Simulation summary

Compound  Symmetry  System  Theory  Remark  CBM effective mass [m0]  experiment
zinc-blende gallium mononitride  -  -  PBE  -  0.13  electron mass = 0.15 m_e (zincblende, band edge)
In2SeS  #2  -  LDA  -  0.24  -
In2GaAlSe6  #8  -  PBEsol  -  0.23  -
scandium orthoaluminate  #155  -  r2SCAN  -  1.94  -
Sn2GeSiO8  #65  -  SCAN  -  0.23  -
PbMnTi2O6  #123  -  PBE  doubtful  0.60  -
SnPtS2Se2  -  2D sheet  PBEsol  -  0.46  -
InLu3O6  #6  -  r2SCAN  -  0.39  -
PbSnO2  #28  -  LDA  -  0.32  -
ZrPtS2Se2  -  2D sheet, in-plane εxx = εyy = +1.6%  PBEsol  doubtful: the k-points may have missed a band edge, or a crossing of bands  0.44  -
KCaF3  Pm-3m  -  r2SCAN+D4  -  0.56  -
ZnO  F-43m  -  PBEsol  -  0.11  ZnO (P63mc): electron mass = 0.24 mₑ
Ca2TiSnO6  Pmm2  at 4 GPa  PBEsol  -  1.12  -
tetragonal bismuth(III) oxybromide  #129  -  optB88-vdW  -  0.36  -
TaNbV2O10  #6  shear strain of +1.12% between the [010] and [100] directions  PBE  doubtful  1.75  -
GeSi3O8  #143  +1.6% uniaxial deformation along [0001], cell otherwise fixed  LDA  -  1.25  -